We ran DFT (r2SCAN) on IrAg₂Cu₂Al₅ (space group Cm, No. 8) and found that its density of states within about 0.2 eV of the Fermi level is 0.263 states/eV per atom.

When CuNi2InSb (space group P3m1) is calculated with r2SCAN+rVV10, the density of states within about 0.2 eV of the Fermi level is 0.340 states/eV per atom.

We ran DFT (r2SCAN) on TiCo2NiSi5 (space group P3m1) and found that its density of states within about 0.2 eV of the Fermi level is 0.345 states/eV per atom.

We ran AM05 on YNi₃Si₂ (space group P6/mmm, No. 191) (using the YRh₃Si₂ cell parameters) and found that its density of states within about 0.2 eV of the Fermi level is 0.748 states/eV per atom and its largest spin moment on one atom is 0.000 μB.

When MgPt5Sn (space group P4/mmm) is calculated with TASK, the density of states within about 0.2 eV of the Fermi level is 0.593 states/eV per atom.

When B19 TiPt (space group Pmma) (+2% biaxial strain in the (100) plane) is calculated with WC, the density of states within about 0.2 eV of the Fermi level is 1.112 states/eV per atom and the mean Fermi velocity is 2.878 10⁵ m/s.

When Hf6WSi (space group Pm-3) is calculated with DFT (PBEsol), the density of states within about 0.2 eV of the Fermi level is 1.457 states/eV per atom.

When Ta₄Ru (space group I4/m, No. 87) is calculated with DFT (r2SCAN), the density of states within about 0.2 eV of the Fermi level is 0.590 states/eV per atom, the shear modulus (Hill average) is 80.91 GPa, the Young's modulus (Hill average) is 217.3 GPa, the elastic constant C11 is 320.8 GPa, the elastic constant C12 is 170.1 GPa and the elastic constant C13 is 188.2 GPa.

We ran OFR2 on HfZr2Rh3 (space group Immm) (-1.5% biaxial strain in the (001) plane, other dimensions held) and found that its density of states within about 0.2 eV of the Fermi level is 0.404 states/eV per atom, its energy relative to the unstrained cell is 11.54 meV/atom and its mean in-plane stress, positive in tension is -6.915 GPa.

When LaCdIn2Al4 (space group P4/mmm) is calculated with DFT (r2SCAN), the density of states within about 0.2 eV of the Fermi level is 0.320 states/eV per atom.

When Hf₂CoCu₃Al₂ (space group P3m1, No. 156) (-1.6% uniaxial deformation along [112̄0]) is calculated with r2SCAN+rVV10, the density of states within about 0.2 eV of the Fermi level is 0.476 states/eV per atom, the energy relative to the unstrained cell is 2.568 meV/atom and the uniaxial stress, positive in tension is -3.503 GPa.

When CsCl-type YAs is calculated with rMS-RPBEl, the density of states within about 0.2 eV of the Fermi level is 0.468 states/eV per atom and the mean Fermi velocity is 3.880 10⁵ m/s.

When Pd₂CuSn (space group P4/mmm, No. 123) is calculated with r2SCAN+rVV10, the density of states within about 0.2 eV of the Fermi level is 0.387 states/eV per atom and the mean Fermi velocity is 6.966 10⁵ m/s.

We ran BEEF-vdW on NiAs-type IrSn ((112̄0) biaxial strain, ε∥ = +1.5%, ε⊥ = 0) and found that its density of states within about 0.2 eV of the Fermi level is 0.422 states/eV per atom, its mean Fermi velocity is 7.180 10⁵ m/s, its energy relative to the unstrained cell is 8.949 meV/atom and its mean in-plane stress, positive in tension is 4.574 GPa.

We ran HSE12 on V₅Se₂ (space group I4/mmm, No. 139) and found that its density of states within about 0.2 eV of the Fermi level is 0.559 states/eV per atom.

When Sc₃HfZn₄ (space group P4/mmm, No. 123) is calculated with DFT (PBEsol), the density of states within about 0.2 eV of the Fermi level is 0.900 states/eV per atom, the shear modulus (Hill average) is 47.73 GPa, the Young's modulus (Hill average) is 122.2 GPa, the elastic constant C11 is 122.9 GPa, the elastic constant C12 is 78.52 GPa and the elastic constant C13 is 76.79 GPa.

We ran DFT (PBEsol) on V₂Mn₃CoGe₂ (space group R3m, No. 160) (using the V₂Mn₃CoSn₂ cell parameters) (remark: doubtful: the average over energy may be far from the value at the Fermi level itself, and can even change the other way) and found that its density of states within about 0.2 eV of the Fermi level is 0.413 states/eV per atom.

We ran DFT (r2SCAN) on FeCo₂S₄ (space group C2/m, No. 12) (remark: doubtful: it relaxed to a cell whose proportions differ from the given one's by over 8%) and found that its density of states within about 0.2 eV of the Fermi level is 0.443 states/eV per atom, its spin polarisation near the Fermi level is -38.28 %, its shear modulus (Hill average) is 54.94 GPa, its Young's modulus (Hill average) is 125.3 GPa, its largest spin moment on one atom is 3.075 μB and its Poisson's ratio (Hill average) is 0.140.

When La₄Au₃Li (space group Pmm2, No. 25) (using the La₄Au₃Zn cell parameters) is calculated with hybrid DFT (HSE06), the density of states within about 0.2 eV of the Fermi level is 0.691 states/eV per atom.

We ran WC on FeIr₄Al₃ (space group P4/mmm, No. 123) and found that its density of states within about 0.2 eV of the Fermi level is 0.687 states/eV per atom, its spin polarisation near the Fermi level is -73.85 % and its largest spin moment on one atom is 3.127 μB.

When TiMnPtIn (space group F-43m) (on the lattice of TiMnPtAl) is calculated with DFT (r2SCAN) (remark: doubtful), the density of states within about 0.2 eV of the Fermi level is 0.793 states/eV per atom, the mean Fermi velocity is 3.231 10⁵ m/s, the spin polarisation near the Fermi level is -39.88 % and the largest spin moment on one atom is 2.759 μB.

When W₈Pt (space group I4/mmm, No. 139) (16 GPa) is calculated with optB88-vdW, the density of states within about 0.2 eV of the Fermi level is 0.793 states/eV per atom.

When MoMnFeZn (space group F-43m) (-4.5% biaxial strain in the (001) plane) is calculated with DFT (PBEsol), the density of states within about 0.2 eV of the Fermi level is 1.043 states/eV per atom, the mean Fermi velocity is 2.236 10⁵ m/s, the spin polarisation near the Fermi level is -52.73 %, the largest spin moment on one atom is 1.419 μB, the magnetocrystalline anisotropy (positive for an easy axis) is 0.140 meV/atom and the magnetocrystalline anisotropy per volume (positive for an easy axis) is 1.817 MJ/m³.

When CoCu₃Sn₄ (space group P4/mmm, No. 123) is calculated with DFT (PBEsol), the density of states within about 0.2 eV of the Fermi level is 0.600 states/eV per atom.

When ZrRhAl5 (space group P4/mmm) is calculated with rSCAN, the density of states within about 0.2 eV of the Fermi level is 0.294 states/eV per atom.

We ran AM05 on Bi₂RuTiO₆ (space group C2/m, No. 12) and found that its density of states within about 0.2 eV of the Fermi level is 0.353 states/eV per atom.

When AlB2-type PuB₂ (space group P6/mmm, No. 191) (+3% uniaxial deformation along [0001]) is calculated with DFT (LDA) (remark: not the ground state), the density of states within about 0.2 eV of the Fermi level is 1.830 states/eV per atom, the mean Fermi velocity is 1.461 10⁵ m/s, the spin polarisation near the Fermi level is 68.39 %, the largest spin moment on one atom is 3.572 μB, the energy relative to the unstrained cell is 10.34 meV/atom and the uniaxial stress, positive in tension is 10.21 GPa.

When SrCoSn₂Ge (space group I4mm, No. 107) is calculated with DFT (r2SCAN), the density of states within about 0.2 eV of the Fermi level is 0.460 states/eV per atom, the shear modulus (Hill average) is 32.33 GPa, the Young's modulus (Hill average) is 84.20 GPa, the elastic constant C11 is 111.5 GPa, the elastic constant C12 is 47.80 GPa and the elastic constant C13 is 49.99 GPa.

When MnB₄ (space group Immm, No. 71) is calculated with DFT (PBEsol), the density of states within about 0.2 eV of the Fermi level is 0.161 states/eV per atom, the spin polarisation near the Fermi level is -12.86 % and the largest spin moment on one atom is 0.516 μB.

When Ba₄AsS₃ (space group Pm3̄m, No. 221) (+3.6% biaxial strain parallel to (111)) is calculated with TASK, the density of states within about 0.2 eV of the Fermi level is 0.584 states/eV per atom.

In experiments on unstrained Ni (Fm-3m), the ordered moment is 0.6 μB (for Ni, reduced to saturation at 0 K). We ran DFT (LDA) on hcp Ni (+1.5% uniaxial deformation along [0001]) and found that its density of states within about 0.2 eV of the Fermi level is 1.971 states/eV per atom, its mean Fermi velocity is 2.181 10⁵ m/s, its spin polarisation near the Fermi level is -81.73 % and its largest spin moment on one atom is 0.619 μB.

We ran DFT (r2SCAN) on NiAu₅In₂ (space group Pmm2, No. 25) and found that its density of states within about 0.2 eV of the Fermi level is 0.377 states/eV per atom.